DFT results

According to PBEsol, Cu3 Ru1 Ti4 (P4mm) has a bulk modulus of 154 GPa.
According to r²SCAN, C4 Hf1 Si1 Ti2 (P3m1) ((0001) biaxial strain, ε = +1.6%) has a lattice constant a of 3.422 Å, a lattice constant c of 10.41 Å, a density of 5.510 g/cm³, a mean distance to the nearest neighbour of 1.991 Å, a shortest distance from Si to its first shell of neighbours of 1.845 Å and a longest distance from Si to its first shell of neighbours of 2.038 Å.
At the PBEsol level, Heusler MnRu2Sb shows a density of states within about 0.2 eV of the Fermi level of 0.655 states/eV per atom, a mean Fermi velocity of 2.775 10⁵ m/s, a spin polarisation near the Fermi level of 95.40 % and a largest spin moment on one atom of 3.492 μB. In experiments on it, the ordered moment is 4.4 μB (for Mn, neutron diffraction).
According to GFN1-xTB (tight binding), zinc blende gallium mononitride (+3% uniaxial strain parallel to [111]) has an energy relative to the unstrained cell of 5.912 meV/atom and a uniaxial stress, positive in tension of 4.828 GPa.
According to HSE06, N2 Nb1 V1 (Imm2) (+2.4% uniaxial strain parallel to [001]) has a calculated band gap of 0.0 eV.
At the r²SCAN level, As4 Cd1 Ga2 Si1 (I-42m) shows a density of 5.149 g/cm³, a mean distance to the nearest neighbour of 2.421 Å, a lattice constant a of 5.781 Å, a lattice constant c of 11.19 Å and a mean distance from the Si site to its 4 nearest neighbours of 2.362 Å.
According to LC-ωPBE, O3 Sn1 Ti1 (P2_1/m) has a calculated band gap of 8.2 eV. Measurements on O3 Sn1 Ti1 (R-3) find a band gap of 1.82 eV (powder, diffuse reflectance).
According to GLLB-SC, I2 O2 Pb2 Sr1 (C2/m) has a calculated smallest direct gap of 4.406 eV.
According to EAM (force field), Ag1 Al7 (P4/mmm) has a volume of 17 Å³ per atom.
According to HSE06, N2 Zr3 (R-3m) (at 3 GPa) (remark: without LO-TO splitting) has a highest zone-center phonon frequency of 513 cm⁻¹.
At the mBEEF level, LiReO4 (lithium rhenate(VII)) (I-4) (remark: doubtful) shows a formation energy of -2.0 eV per atom. When LiReO4 (phase not stated) is measured, the formation enthalpy is -253.4 kcal/mol (298 K).
At the HISS level, O (oxygen) (P4_2/mnm) shows a net magnetic moment of 1.0 μB per atom.
At the r²SCAN level, Ni4SiAs3 (P-6m2) shows a volume of 14 Å³ per atom.
At the mBEEF level, Al1 Mg1 Pt6 (Fm-3m) shows a density of states within about 0.2 eV of the Fermi level of 0.600 states/eV per atom.
According to r²SCAN+D3(BJ), Hf1 Se4 Ta1 (C2/m) has a lattice constant a of 6.272 Å, a lattice constant b of 3.620 Å, a lattice constant c of 12.44 Å, a density of 7.937 g/cm³, a mean distance to the nearest neighbour of 2.627 Å and a mean distance from Hf to its 6 nearest neighbours of 2.640 Å.
According to MACE-MPA-0+D3(BJ) (machine-learned potential), Hf2 S10 Sn3 (P-3m1) (remark: without LO-TO splitting) has a highest zone-center phonon frequency of 351 cm⁻¹.
According to PBEsol, Be1 Co3 Ta2 (R-3m) (using the Ta2BeNb3 cell parameters) has a density of states within about 0.2 eV of the Fermi level of 1.853 states/eV per atom, a spin polarisation near the Fermi level of -20.69 % and a largest spin moment on one atom of 1.506 μB.
At the PBEsol+U level, pyrite iron disulphide (at 5 GPa) shows a calculated smallest direct gap of 1.509 eV.
According to r²SCAN, Ag1 Cu2 Ga1 S4 (I-42m) has a lattice constant a of 5.442 Å, a lattice constant c of 10.39 Å, a density of 4.670 g/cm³ and a mean distance to the nearest neighbour of 2.298 Å.
At the PBEsol level, Cs5AgCl4 (I4/mmm) shows an elastic Debye temperature of 120.7 K.
At the PET-MAD-S 1.6 (machine-learned potential) level, TiTaMnNi (F-43m) (+0.5% biaxial strain in the (001) plane) shows a volume of 14 Å³ per atom.
At the PBEsol+DMFT level, HfPd2O6 (P-31m) shows a largest lasting moment of a d shell in the paramagnet of 0.000 μB and a largest instantaneous moment of a d shell of 1.098 μB.
According to r²SCAN+D3(BJ), Al1 In1 Mg1 S4 (P222) has a static dielectric constant of 8.
At the r²SCAN level, Ag2 Au3 Zn1 (P4/mmm) (using the Ag2Pd3Zn cell parameters) shows a density of states within about 0.2 eV of the Fermi level of 0.262 states/eV per atom.